First-principles data

1. monoclinic ordered Sb₂Se₀.₅Te₂.₅ (space group #8), at p = 3 GPa: r2SCAN+D3(BJ) lattice constant a 14.91 Å, lattice constant b 4.149 Å, lattice constant c 9.453 Å, density 6.859 g/cm³, mean distance to the nearest neighbour 2.812 Å, shortest distance from Sb to its first shell of neighbours 2.634 Å
2. tetragonal O₆Pb₂SbSc (space group #139): DFT-PBEsol lattice constant a 5.723 Å, lattice constant c 8.092 Å, density 8.485 g/cm³, mean distance to the nearest neighbour 2.165 Å
3. orthorhombic HISe₂Y₂ (space group #25), under biaxial strain of -1.5% in the (010) plane: DFT-PBEsol lattice constant a 3.706 Å, lattice constant b 3.889 Å, lattice constant c 9.431 Å, density 5.664 g/cm³, mean distance to the nearest neighbour 2.526 Å, shortest distance from I to its first shell of neighbours 2.962 Å
4. tetragonal hafnium niobium nitride HfNbN₂ (space group #123): DFT-PBEsol lattice constant a 3.138 Å, lattice constant c 4.440 Å, density 11.37 g/cm³, mean distance to the nearest neighbour 2.219 Å
5. orthorhombic Pt-Al compound PtAl₄ (space group #68): DFT-PBEsol (remark: doubtful: the k-mesh, or the interpolation on it, may be too coarse) lattice constant a 5.452 Å, lattice constant c 5.531 Å
6. orthorhombic Ni-Ag-Cu-Sn compound Ni₃AgCu₂Sn₂ (space group #25), under biaxial strain of +2.4% in the (001) plane: DFT-PBE lattice constant a 4.459 Å, lattice constant b 5.858 Å, lattice constant c 4.528 Å, density 9.104 g/cm³, mean distance to the nearest neighbour 2.635 Å, shortest distance from Cu to its first shell of neighbours 2.641 Å
7. tetragonal barium iron tantalum oxide Ba₂FeTaO₆ (space group #123), under biaxial strain of -1.5% in the (001) plane: DFT-PBE (remark: not the ground state) lattice constant a 3.966 Å, lattice constant c 8.625 Å, density 7.436 g/cm³, mean distance to the nearest neighbour 2.146 Å, shortest distance from Ta to its first shell of neighbours 1.983 Å, longest distance from Ta to its first shell of neighbours 1.994 Å
8. orthorhombic barium titanium ruthenium oxide Ba₂TiRuO₆ (space group #25): DFT-PBEsol lattice constant a 3.967 Å, lattice constant b 7.999 Å, lattice constant c 3.968 Å, density 6.851 g/cm³, mean distance to the nearest neighbour 2.141 Å, shortest distance from Ti to its first shell of neighbours 1.961 Å
9. hexagonal scandium ruthenium phosphide ScRuP (space group #189), under biaxial strain of -1% in the (0001) plane: DFT-PBE lattice constant a 6.495 Å, lattice constant c 3.663 Å, density 6.589 g/cm³, mean distance to the nearest neighbour 2.526 Å, shortest distance from P to its first shell of neighbours 2.423 Å, longest distance from P to its first shell of neighbours 2.682 Å
10. Co3NiSi8 (space group Cmmm), +4.5% uniaxial strain along [100]: DFT-PBE lattice constant a 7.925 Å, lattice constant b 10.51 Å, lattice constant c 3.793 Å, density 4.840 g/cm³, mean distance to the nearest neighbour 2.321 Å, shortest distance from Co to its first shell of neighbours 2.315 Å
11. Ag5Zn8 (space group I-43m): DFT-PBEsol lattice constant a 9.227 Å, density 8.983 g/cm³, mean distance to the nearest neighbour 2.631 Å, shortest distance from Zn to its first shell of neighbours 2.616 Å, longest distance from Zn to its first shell of neighbours 2.939 Å; vs experimental value: a = 9.327 Å (gamma-brass type)
12. rhombohedral ordered In₀.₄Ga₀.₆P (space group #160): DFT-PBEsol lattice constant a 3.969 Å, lattice constant c 48.83 Å, density 4.441 g/cm³, mean distance to the nearest neighbour 2.389 Å, shortest distance from In to its first shell of neighbours 2.486 Å, longest distance from In to its first shell of neighbours 2.541 Å
13. trigonal vanadium hafnium tantalum carbide VHfTaC₃ (space group #164): DFT-PBE lattice constant a 3.156 Å, lattice constant c 15.24 Å, density 11.28 g/cm³, mean distance to the nearest neighbour 2.197 Å, shortest distance from Hf to its first shell of neighbours 2.260 Å, longest distance from Hf to its first shell of neighbours 2.312 Å
14. tetragonal lutetium niobium oxide LuNbO₄ (space group #115): DFT (r2SCAN) lattice constant a 3.551 Å, lattice constant c 5.337 Å, density 8.189 g/cm³, mean distance to the nearest neighbour 2.071 Å, shortest distance from Nb to its first shell of neighbours 2.004 Å, longest distance from Nb to its first shell of neighbours 2.004 Å
15. monoclinic hafnium tantalum carbide Hf₂Ta₃C₅ (space group #12): DFT-PBE lattice constant a 10.14 Å, lattice constant b 4.551 Å, lattice constant c 7.168 Å, density 13.61 g/cm³, mean distance to the nearest neighbour 2.251 Å, β of the conventional cell 134.9 °
16. trigonal Ru-Ir compound Ru₆Ir (space group #164), at p = 6 GPa: DFT-PBEsol lattice constant a 2.679 Å, lattice constant c 29.72 Å, density 14.36 g/cm³, mean distance to the nearest neighbour 2.614 Å, shortest distance from Ru to its first shell of neighbours 2.586 Å, longest distance from Ru to its first shell of neighbours 2.679 Å
17. 2H-MoTe2 (space group P63/mmc), +1.5% biaxial strain in the (0001) plane: rev-vdW-DF2 lattice constant a 3.587 Å, lattice constant c 13.95 Å, density 7.500 g/cm³, mean distance to the nearest neighbour 2.742 Å, shortest distance from Mo to its first shell of neighbours 2.742 Å, longest distance from Mo to its first shell of neighbours 2.742 Å; vs experimental value: unstrained MoTe2 (2H, P63/mmc): a = 3.519, c = 13.964 Å (slightly Te-deficient, MoTe2-x with x 0.01 to 0.1); unstrained MoTe2 (hexagonal, P63/mmc): density 7.7 g/cm³ (298 K)
18. CuInSTe (space group I212121): DFT-PBE lattice constant a 5.917 Å, lattice constant b 5.954 Å, lattice constant c 11.95 Å, density 5.333 g/cm³, mean distance to the nearest neighbour 2.472 Å, shortest distance from Te to its first shell of neighbours 2.631 Å
19. monoclinic ordered Hf₀.₆Ti₀.₄N (space group #12), under biaxial strain of -0.75% in the (100) plane: DFT-PBE lattice constant a 10.46 Å, lattice constant b 3.126 Å, lattice constant c 7.639 Å, density 10.69 g/cm³, mean distance to the nearest neighbour 2.178 Å, shortest distance from Hf to its first shell of neighbours 2.195 Å
20. Nb3Mo3PtAl (space group Pmm2): DFT-PBEsol lattice constant a 5.030 Å, lattice constant b 5.050 Å, lattice constant c 5.012 Å, density 10.29 g/cm³, mean distance to the nearest neighbour 2.578 Å, shortest distance from Mo to its first shell of neighbours 2.498 Å
21. cubic ordered Na₀.₅Li₀.₅Mn₂S₄ (space group #216): DFT-PBEsol lattice constant a 9.900 Å, density 3.465 g/cm³, mean distance to the nearest neighbour 2.336 Å, shortest distance from S to its first shell of neighbours 2.311 Å, longest distance from S to its first shell of neighbours 2.468 Å
22. antiperovskite AlLa₃N, at p = 1 GPa: DFT-PBE lattice constant a 5.073 Å, density 5.822 g/cm³, mean distance to the nearest neighbour 2.747 Å, mean distance from the Al site to its 12 nearest neighbours 3.587 Å; vs experimental value: AlLa3N (Pm-3m) at ambient pressure: a = 5.095 Å (X-ray powder diffraction)
23. rhombohedral AsCCaN (space group #160): DFT-PBEsol lattice constant a 4.133 Å, lattice constant c 16.66 Å, density 2.850 g/cm³, mean distance to the nearest neighbour 1.694 Å
24. cubic yttrium boride YB₆ (space group #221), under biaxial strain of +0.75% in the (111) plane: DFT (r2SCAN) lattice constant a 4.098 Å, density 3.712 g/cm³, mean distance to the nearest neighbour 1.822 Å, shortest distance from Y to its first shell of neighbours 2.973 Å, longest distance from Y to its first shell of neighbours 3.026 Å, strain normal to the (111) plane -0.950 %; vs experimental value: unstrained YB6 (CaB6 type, Pm-3m): a = 4.102 Å (single crystal, X-ray diffraction), density 3.67 g/cm³
25. rhombohedral ordered Ba₀.₅Sr₀.₅O (space group #166): DFT-PBEsol lattice constant a 3.760 Å, lattice constant c 18.52 Å, density 5.645 g/cm³, mean distance to the nearest neighbour 2.637 Å, shortest distance from Ba to its first shell of neighbours 2.721 Å, longest distance from Ba to its first shell of neighbours 2.721 Å
26. monoclinic hafnium tantalum tungsten carbide Hf₂Ta₃WC₆ (space group #5): DFT-PBE lattice constant a 5.525 Å, lattice constant b 9.577 Å, lattice constant c 5.520 Å, density 13.94 g/cm³, mean distance to the nearest neighbour 2.234 Å, β of the conventional cell 109.5 °
27. orthorhombic cesium manganese thallium oxide CsMnTlO₃ (space group #63): PBE+U lattice constant a 5.961 Å, lattice constant b 14.92 Å, lattice constant c 5.507 Å
28. monoclinic hafnium tin selenide HfSnSe₄ (space group #12): PBE+D3(BJ) lattice constant a 13.94 Å, lattice constant b 3.770 Å, lattice constant c 13.16 Å, density 6.743 g/cm³, mean distance to the nearest neighbour 2.673 Å, β of the conventional cell 119.1 °
29. Ga3AlP4 (space group R3m), +2.4% biaxial strain in the (0001) plane: DFT-PBE lattice constant a 3.986 Å, lattice constant c 75.49 Å, density 3.453 g/cm³, mean distance to the nearest neighbour 2.387 Å, shortest distance from Ga to its first shell of neighbours 2.385 Å, longest distance from Ga to its first shell of neighbours 2.426 Å
30. cubic CMo, at p = 3 GPa: DFT-PBEsol lattice constant a 4.317 Å, density 8.911 g/cm³, mean distance to the nearest neighbour 2.159 Å, mean distance from the Mo site to its 6 nearest neighbours 2.159 Å; vs experimental value: CMo (fcc, Fm-3m) at ambient pressure: density 9.15 g/cm³; CMo (α, cubic, Fm-3m) at ambient pressure: a = 4.28 Å
31. rhombohedral AsSe₃Tl₃ (space group #160): DFT-PBEsol lattice constant a 9.783 Å, lattice constant c 7.056 Å, density 7.879 g/cm³, mean distance to the nearest neighbour 2.719 Å; vs experimental value: a = 9.87, c = 7.094 Å (diffraction), density 7.83 g/cm³
32. rhombohedral ordered In₁.₅Ga₀.₅O₃ (space group #146): DFT-PBE lattice constant a 5.455 Å, lattice constant c 14.45 Å, density 6.827 g/cm³, mean distance to the nearest neighbour 2.077 Å, shortest distance from O to its first shell of neighbours 1.997 Å, longest distance from O to its first shell of neighbours 2.311 Å